First-principles data

* triclinic F₄MoN₂ (space group P-1, triclinic), uniaxially strained by -0.8% along [100]: rMS-RPBEl magnetization M 0.29 Bohr magnetons per atom
* trigonal As₂Er₃S (space group P-3m1, trigonal), using the Sc₃As₂S cell parameters: r²SCAN (remark: doubtful: the cell isn't fully relaxed) magnetization M 1.44 Bohr magnetons per atom
* cubic CdCoNiPb (space group F-43m, cubic), using the CdRhNiPb cell parameters: LDA magnetization M 0.25 Bohr magnetons per atom
* VTi3 (space group Fm-3m): GGA-PBEsol (remark: doubtful) magnetization M 0.05 Bohr magnetons per atom
* Pt7Ni (space group Fm-3m), +2% biaxial strain in the (001) plane: WC (remark: doubtful) magnetization M 0.25 Bohr magnetons per atom
* tetragonal MnO₆SnSr₂ (space group I4/m, tetragonal), using the Sr₂TiSnO₆ cell parameters: GGA-PBEsol magnetization M 0.30 Bohr magnetons per atom
* L21 AlNi₂Ta, using the HfNi₂Al cell parameters: r²SCAN magnetization M 0.00 Bohr magnetons per atom
* monoclinic AlCaCo₃Zn (space group P2/m, monoclinic): GGA-PBEsol magnetization M 0.49 Bohr magnetons per atom
* trigonal Mn₂OSe (space group P3m1, trigonal), under 1 GPa: HSE06 magnetization M 2.50 Bohr magnetons per atom
* rhombohedral nickel trifluoride (space group R-3c, rhombohedral), using the PdF₃ cell parameters: TPSS magnetization M 0.25 Bohr magnetons per atom
* tetragonal PdPt₂V (space group P4/mmm, tetragonal): SCAN magnetization M 0.34 Bohr magnetons per atom
* Heusler Fe₂MnSi, +1.6% (110) biaxial strain, out-of-plane dimension fixed: HSE06 magnetization M 2.27 Bohr magnetons per atom [observed: unstrained Fe2MnSi (Fm-3m): saturation moment per atom = 0.625 μB (isothermal magnetization at 100 K)]